When Ir2ZnAl (space group P4/mmm, no. 123) is calculated with DFT-r2SCAN, the plasma energy is 6.9 eV, the root mean square Fermi speed is 1.07 ×10⁶ m/s, the states of both spins at Fermi level is 0.22 per eV per atom, the electron phonon coupling lambda is 0.12, the transport electron phonon coupling is 0.12 and the phonon energy below which half of the transport coupling lies is 14 meV. We ran r2SCAN+U on Zn2Fe3RhO8 (space group R-3m, no. 166) and found that its mean phonon frequency (Zn) is 184 cm-1, its mean phonon frequency (Fe) is 244 cm-1, its mean phonon frequency (Rh) is 248 cm-1 and its mean phonon frequency (O) is 459 cm-1. We ran r2SCAN+U on Na3Li3Fe2F12 fluoride garnet and found that its magnetic moment is 0.00 μB/atom. When MgWO4 (P2/c) is measured, the linear thermal expansion coefficient is 8.26 10⁻⁶/K (along b, 303 to 873 K, high-temperature powder XRD). We ran DFT-r2SCAN on wolframite-type MgWO4 (space group P2/c, no. 13) and found that its mean linear thermal expansion (100 K) is 2.7 ppm/K, its mean linear thermal expansion (200 K) is 5.9 ppm/K, its mean linear thermal expansion (300 K) is 7.5 ppm/K, its mean linear thermal expansion (400 K) is 8.3 ppm/K, its mean linear thermal expansion (500 K) is 8.8 ppm/K and its mean linear thermal expansion (700 K) is 9.3 ppm/K.